DFT results

1. zirconium orthogermanate (ZrGeO<sub>4</sub>) (Cmmm): DFT (LDA) theoretical min. direct gap 1.057 eV
2. Cd<sub>3</sub>S<sub>2</sub>Te (P3m1): rSCAN (remark: doubtful: it includes the strain energy of another functional's geometry) heat of formation -0.7 eV/atom
3. CaLiSb (I4/mmm): DFT-HSE06 Hill-averaged shear modulus G<sub>H</sub> 19.51 GPa, VRH-averaged elastic modulus E 49.54 GPa, elastic modulus C<sub>11</sub> 72.88 GPa, elastic modulus C<sub>12</sub> 27.09 GPa, elastic modulus C<sub>13</sub> 10.15 GPa, elastic modulus C<sub>33</sub> 82.33 GPa
4. TaCu<sub>3</sub> (I4/mmm), at the lattice parameters of TaNi<sub>3</sub>: DFT-PBEsol lowest optical phonon frequency at Γ (imaginary shown as negative) 151.3 cm^-1
5. Ra2LuBiO6 (Fm-3m): DFT-r2SCAN atomic volume 16 Å^3/atom
6. Ta<sub>3</sub>AlC<sub>2</sub> MAX phase: DFT-r2SCAN unit-cell parameter a 3.087 Å, unit cell dimension c 19.20 Å, mass per unit volume 12.45 g/cm3, mean nearest-neighbor separation 2.301 Å, shortest Ta–neighbor distance in the first coordination shell 2.187 Å, longest Ta–neighbour distance in the first coordination sphere 2.212 Å [measured: a = 3.09, c = 19.135 Å (293 K, diffraction), density = 12.2 g/cm³ (theoretical density from lattice parameters)]
7. NbMo<sub>2</sub>Al (Ama2): DFT-PBEsol atomic volume 16 Å^3/atom
8. Ca<sub>5</sub>TeSe<sub>4</sub> (Immm): rev-vdW-DF2 theoretical band-gap energy 1.7 eV
9. Ti<sub>2</sub>HgCl<sub>4</sub> (C2/m), under 2 GPa pressure: r²SCAN+rVV10 theoretical band-gap energy 0.2 eV
10. GaBAsSb (Pmm2), under 6 GPa pressure: DFT-r2SCAN theoretical band-gap energy 0.0 eV
11. Si2Ge3 (C2/m): SOGGA (remark: doubtful: it includes the strain energy of another functional's geometry) heat of formation 0.0 eV/atom
12. WTaMoRu (P4mm): DFT-r2SCAN phonon resistivity ρ<sub>ph</sub> perpendicular to c at room temperature 40.38 uOhm cm, c-axis resistivity due to electron-phonon scattering at room temperature 54.67 uOhm cm, EPC constant λ 0.631, electronic mean free path ℓ at room temperature 4.392 nm
13. HfV<sub>2</sub>C<sub>2</sub> (R-3m): TPSS atomic volume 12 Å^3/atom
14. RhPt<sub>3</sub>Zn<sub>4</sub> (P4/mmm): DFT-PBEsol atomic volume 14 Å^3/atom
15. Ti<sub>2</sub>InP (P6<sub>3</sub>/mmc): PBEsol+DMFT maximum long-time d-shell magnetic moment in the paramagnetic phase 0.103 μ_B, max. instantaneous d moment 1.645 μ_B, quasiparticle mass enhancement 1.213
16. Ag<sub>4</sub>Zn<sub>2</sub>Si<sub>2</sub>Se<sub>3</sub>S<sub>5</sub> (P1): DFT-PBEsol (remark: doubtful) ε(0) 10
17. Ta<sub>3</sub>VCr<sub>8</sub> (P-4m2): DFT-r2SCAN (remark: without LO-TO splitting) highest Γ-point phonon frequency 427 cm^-1
18. SrPdH<sub>6</sub> (R-3m), [0001] axis strained uniaxially by -2.25%: OFR2 E(ε) − E(0) 1.010 meV/atom, uniaxial normal stress (compression negative) -1.270 GPa
19. Li2LaYTe4 (P2/m): HISS theoretical band-gap energy 1.9 eV
20. Rh<sub>2</sub>PdZn<sub>3</sub> (P4/mmm): DFT-PBEsol lowest optical phonon frequency at Γ (imaginary shown as negative) 107.7 cm^-1, phonon resistivity ρ<sub>ph</sub> perpendicular to c at room temperature 4.847 uOhm cm, c-axis resistivity due to electron-phonon scattering at room temperature 6.356 uOhm cm, EPC constant λ 0.135, electronic mean free path ℓ at room temperature 23.10 nm
21. RbKPdBr<sub>2</sub>Cl<sub>2</sub> (P2/m): DFT-PBEsol Hill-averaged shear modulus G<sub>H</sub> 7.24 GPa, VRH-averaged elastic modulus E 18.19 GPa, ω<sub>max</sub>(Γ) of the simulation cell 330.9 cm^-1, alloy formation enthalpy from the Pmmm parent compounds RbKPdBr<sub>4</sub> and RbKPdCl<sub>4</sub> 0.561 meV/atom, Poisson's ratio (Voigt–Reuss–Hill average) 0.256, isotropic aggregate V<sub>P</sub> 2.542 km s⁻¹
22. YCuBC (P4/nmm): DFT-PBEsol (remark: without LO-TO splitting) highest Γ-point phonon frequency 1224 cm^-1
23. La<sub>2</sub>LuO<sub>3</sub> (P-3m1): DFT-HSE06 DOS near E<sub>F</sub> (about ±0.2 eV) 0.393 states/eV per atom
24. TiZrMo<sub>2</sub>Si<sub>2</sub> (I4mm): DFT-HSE06 DOS near E<sub>F</sub> (about ±0.2 eV) 0.391 states/eV per atom
25. Cd<sub>2</sub>Mg<sub>3</sub>ZnS<sub>6</sub> (P1): r²SCAN0 theoretical min. direct gap 4.342 eV
26. Mg<sub>2</sub>B (R-3m): DFT-PBEsol bulk resistivity × MFP, c direction 15.82 10⁻¹⁶ Ω m²
27. Si<sub>2</sub>CGe (P6<sub>3</sub>mc), biaxial ε<sub>∥</sub> = -0.75%, (0001) plane: DFT-r2SCAN phonon resistivity ρ<sub>ph</sub> perpendicular to c at room temperature 38.01 uOhm cm, c-axis resistivity due to electron-phonon scattering at room temperature 93.42 uOhm cm, EPC constant λ 0.361, electronic mean free path ℓ at room temperature 7.668 nm
28. SiSTe (R-3m): PBEsol+SOC DOS near E<sub>F</sub> (about ±0.2 eV) 0.345 states/eV per atom
29. PdSn (P63/mmc): DFT-PBEsol (ρλ)_ab 7.923 10⁻¹⁶ Ω m², bulk resistivity × MFP, c direction 14.16 10⁻¹⁶ Ω m²
30. CuInSO (C2/m): DFT-HSE06 theoretical band-gap energy 1.8 eV
31. Ga3Al4P6As (R3m): DFT-r2SCAN lowest optical phonon frequency at Γ (imaginary shown as negative) 44.00 cm^-1, direction-averaged lattice contribution to the thermal conductivity at room temperature 39.94 W m-1 K-1, κ<sub>L</sub> (⊥ c, 300 K) 47.88 W m-1 K-1, lattice thermal conductivity parallel to c (300 K) 24.06 W m-1 K-1, mean κ<sub>lat</sub> of the monoisotopic crystal at room temperature 40.74 W m-1 K-1
32. Cs<sub>2</sub>SrCdCl<sub>6</sub> (Fm-3m): DFT-PBEsol CBM effective mass 0.39 m_0